Computed values

In$_2$GaTe$_3$ (P$\bar{3}$m1, no. 164) | optB88-vdW | energy of formation -0.3 eV per atom
RuRhAl$_2$ (P4/mmm, no. 123) | PET-OMat-S (machine-learned potential) | energy of formation -0.9 eV per atom
ZrTi$_2$GeO$_8$ (Pm, no. 6) | MACE-MPA-0 (machine-learned potential) | energy of formation -2.9 eV per atom
NaO2 (Pnnm) | DFT (PBEsol) | energy of formation -0.8 eV per atom [experimental value: NaO2 (Fm-3m): formation enthalpy = -259 kJ/mol (298 K)]
SnGeTe$_2$ (P4/mmm, no. 123) | MACE-MPA-0 (machine-learned potential) | energy of formation -0.2 eV per atom
Pt$_5$Pd$_2$NiSi$_8$ (Pm, no. 6) | DFT (PBE) | energy of formation -0.6 eV per atom
Sb$_4$S$_3$Se$_3$ (Pm, no. 6), ultrathin sheet, 1-layer slab | PBE+D3(BJ) | energy of formation -0.2 eV per atom
VNbSe5 (P2/m) | DFT (r2SCAN) (remark: doubtful: it includes the strain energy of another functional's geometry) | energy of formation -0.4 eV per atom
CdHgTe$_2$ (Cm, no. 8) | DFT (PBEsol) | energy of formation -0.3 eV per atom
F6 In1 Rb2 Sc1 (Fm$\bar{3}$m) | SevenNet-0 (machine-learned potential) | energy of formation -3.0 eV per atom
Bi$_4$Sb$_4$Se$_3$STe$_8$, ultrathin sheet | DFT (PBEsol) | energy of formation -0.2 eV per atom
Bi2 S1 Se1 Te1 (R3m) | PBE+D3(BJ) | energy of formation -0.4 eV per atom
MgCdSnGeO$_6$ (R3, no. 146) | RPBE | energy of formation -1.6 eV per atom
HfZrVN$_3$ (P3m1, no. 156) | PET-OMat-S (machine-learned potential) | energy of formation -1.5 eV per atom
TaNbN$_2$ (P3m1, no. 156) | PET-MAD-S 1.6 (machine-learned potential) | energy of formation -1.3 eV per atom
Ti4Co4SbAs3 (P-43m) | DFT (PBEsol) | energy of formation -0.8 eV per atom
In2AlPAs2 (P3m1) | MACE-MPA-0 (machine-learned potential) | energy of formation -0.3 eV per atom
PbZrSn2O8 (Cmm2) | DFT (PBE) (remark: doubtful: it includes the strain energy of another functional's geometry) | energy of formation -1.7 eV per atom
Cd$_2$HgSe$_2$S (P3m1, no. 156) | DFT (PBEsol) | energy of formation -0.5 eV per atom
HfZrTi2NbN5 (Imm2) | DFT (LDA) (remark: doubtful: it includes the strain energy of another functional's geometry) | energy of formation -2.0 eV per atom
MoNi (P4/nmm, no. 129) | DFT (r2SCAN) (remark: doubtful: it includes the strain energy of another functional's geometry) | energy of formation 0.1 eV per atom
2H-tantalum disulfide | r2SCAN+D3(BJ)-ATM | energy of formation -1.3 eV per atom [experimental value: formation enthalpy = -354 kJ/mol (powder, Kubaschewski's thermochemical tables)]
Sc$_3$InN$_4$ (P2/c, no. 13) | DFT (LDA) (remark: doubtful: it includes the strain energy of another functional's geometry) | energy of formation -1.8 eV per atom
NaBaSrO$_6$Cl (F$\bar{4}$3m, no. 216) | DFT (PBE) | energy of formation -1.2 eV per atom
Bi$_4$InGaSb$_2$Te$_{12}$ (Pm, no. 6) | PET-OMat-S (machine-learned potential) (remark: doubtful: it includes the strain energy of another functional's geometry) | energy of formation -0.2 eV per atom
cubic bismuth stannate | SevenNet-0 (machine-learned potential) | energy of formation -1.5 eV per atom
TaW$_2$ (Fmmm, no. 69) | PW91 (remark: doubtful: it includes the strain energy of another functional's geometry) | energy of formation -0.1 eV per atom
MoSn$_3$O$_8$ (Cmmm, no. 65) | DFT (PBEsol) | energy of formation -1.7 eV per atom
Bi$_2$Cl$_5$F (I4/mmm, no. 139) | PET-MAD-S 1.6 (machine-learned potential) | energy of formation -1.3 eV per atom
TiW6 (C2/m) | DFT (LDA) (remark: doubtful: it includes the strain energy of another functional's geometry) | energy of formation -0.1 eV per atom
InGa$_3$Al$_4$N$_8$ (P1, no. 1) | BLYP (remark: doubtful: it includes the strain energy of another functional's geometry) | energy of formation -1.0 eV per atom
BiSbTe3 (P21/m), sheet, 1 layer | PBE+D3(BJ) | energy of formation -0.1 eV per atom